| Compound | experiment | Theory | Result |
|---|---|---|---|
| CdCl2-type NiI2 | - | r2SCAN+U+rVV10 | volume 29.9 A^3/atom |
| copper metaborate CuB2O4 | static permittivity 5.3 (tetragonal, ceramic, 293 K, terahertz time domain spectroscopy) | RPBE | ε_s 8.2 |